Computed values

## hexagonal CoRuPd2Ge2 (P-6m2)
PBEsol results
E$_{form}$: -0.20 eV per atom

## PtOS (P3m1, trigonal)
rVV10 results
average volume per atom: 14.8 Å^3/atom

## Cd4SSeTe2 (Pm), at 1.5 GPa
PBE results
calculated smallest direct gap: 0.424 eV

## Sr$_{2}$HfSnO$_{6}$ (Fm$\bar{3}$m, cubic)
PBE results
E$_{form}$: -2.74 eV per atom

## HfMoCN (P3m1, trigonal)
PBE results
E$_{form}$: -0.58 eV per atom

## Ti$_{8}$Si$_{5}$Ge$_{3}$ (Pm, monoclinic), +1% strain applied along the [010] axis
MACE-MPA-0 (machine-learned potential) results
strain energy per atom: 0.528 meV per atom
uniaxial normal stress (compression negative): 1.111 GPa

## In2GaAlN4 (P3m1), P3m1 order with 40% unlike pairs
MACE-MPA-0+D3(BJ) (machine-learned potential) results
average volume per atom: 13.2 Å^3/atom

## GeSi$_{5}$ (P3m1, trigonal), -2% (0001) biaxial strain
PBE results
lattice parameter along the a axis: 3.809 Å
unit cell dimension c: 19.40 Å
calculated density: 2.903 g/cm³
mean nearest-neighbor separation: 2.353 Å
shortest Ge–neighbor distance in the first coordination shell: 2.367 Å
largest Ge–ligand distance in the first coordination shell: 2.433 Å

## CsLuMn$_{2}$O$_{6}$ (P$\bar{6}$m2, hexagonal), under an applied pressure of 1.5 GPa
PBE results
D(E) averaged from about 0.2 eV below to about 0.2 eV above E$_{F}$: 0.163 states/eV per atom
near-E$_{F}$ spin polarization: 21.07 %
largest atomic spin magnetic moment: 2.642 μB

## Cs$_{3}$LuCl$_{3}$Br$_{3}$ (R3m, rhombohedral), under an applied pressure of 0.5 GPa
PBEsol results
calculated E$_{g}$: 4.41 eV

## VMo$_{2}$N$_{3}$ (P6$_{3}$/mmc, hexagonal)
PBEsol results
average volume per atom: 9.3 Å^3/atom

## Ta2ScLaO8 (P2), on the lattice of YScTa2O8
rSCAN results
remark: doubtful
reciprocal of the direction-averaged inverse hole effective mass: 1.839 m₀

## HfTa$_{3}$C$_{4}$ (Pm$\bar{3}$m, cubic), at the lattice parameters of Ta$_{3}$NbC$_{4}$
MACE-MPA-0 (machine-learned potential) results
bulk elastic modulus: 384 GPa

## IrNi$_{3}$Si$_{4}$ (Pm, monoclinic)
optB86b-vdW results
calculated E$_{g}$: 0.00 eV

## Ba$_{2}$HfTiO$_{6}$ (Pmm2, orthorhombic), under an applied pressure of 3 GPa
PBE results
lattice parameter along the a axis: 4.103 Å
b lattice parameter: 8.113 Å
unit cell dimension c: 4.158 Å
calculated density: 7.162 g/cm³
mean nearest-neighbor separation: 2.141 Å
average distance from the Hf site to its 6 nearest neighbors: 2.081 Å

## Suzuki-type Li6MgBr8 (Fm-3m)
PET-MAD-S 1.6 (machine-learned potential) results
average volume per atom: 21.9 Å^3/atom

## Li$_{2}$BiSbO$_{6}$ (R3, rhombohedral)
PBEsol results
average volume per atom: 11.9 Å^3/atom

## BaSrMn$_{2}$O$_{5}$ (Pmc2$_{1}$, orthorhombic), ferromagnetic (010) planes stacked antiferromagnetically
PBE results
largest atomic spin magnetic moment: 3.327 μB
energy relative to the FM-initialized state: -8.42 meV per Mn atom

## CuScSe$_{2}$ (I4$_{1}$/amd, tetragonal)
PBE results
E$_{form}$: -0.95 eV per atom

## LaAg (Pm$\bar{3}$m, cubic)
r2SCAN+rVV10 results
average volume per atom: 27.3 Å^3/atom
experimental value: volume 26.58 Å³/atom (diffraction)

## Bi$_{2}$OTe$_{2}$ (P4/nmm, tetragonal)
PET-OMat-S+D3(BJ) (machine-learned potential) results
average volume per atom: 27.8 Å^3/atom

## Ga$_{2}$SiO$_{5}$ (Pnma, orthorhombic)
PBE+D4 results
E$_{form}$: -2.19 eV per atom

## ZnBi2GeO6 (R3)
MACE-MPA-0 (machine-learned potential) results
C$_{11}$: 182.1 GPa
C$_{12}$: 105.1 GPa
C$_{13}$: 27.40 GPa
C$_{33}$: 115.9 GPa
C$_{44}$: 19.28 GPa

## CaCu$_{2}$P$_{2}$ (I4/mmm, tetragonal)
PBEsol results
average volume per atom: 15.2 Å^3/atom

## CdO (cadmium(II) oxide), free-standing 2D crystal, biaxially strained in plane by +2.4%
rSCAN results
CBM depth below vacuum: 4.28 eV

## Ge$_{2}$SSe, free-standing 2D crystal, biaxially strained in plane by +1%
LDA results
calculated E$_{g}$: 1.07 eV

## MnTe (manganese(II) telluride) (Cmc2$_{1}$, orthorhombic)
MACE-MPA-0+D3(BJ) (machine-learned potential) results
remark: doubtful
average volume per atom: 31.4 Å^3/atom
experimental value: MnTe (P63/mmc): volume 25.25 Å³/atom (diffraction)

## Mg$_{7}$Ta (Fm$\bar{3}$m, cubic)
PBE results
calculated E$_{g}$: 0.00 eV

## La$_{2}$PbS$_{4}$ (I$\bar{4}$2d, tetragonal), +1.5% strain applied along the [110] axis
PBE results
remark: doubtful
electron effective mass m*: 0.53 m₀

## Ta2W2Se7Te (P1), +2.4% uniaxial strain along [001]
r2SCAN+D3(BJ) results
largest Se–ligand distance in the first coordination shell: 2.613 Å
average transverse strain: -0.367 %

## α-beryllium dichloride, +1.2% (001) biaxial strain
LDA results
electron effective mass m*: 0.60 m₀

## Li$_{2}$PbNAs (P4/mmm, tetragonal), +1% (001) biaxial strain
PBE results
strain along the (001) plane normal: -0.467 %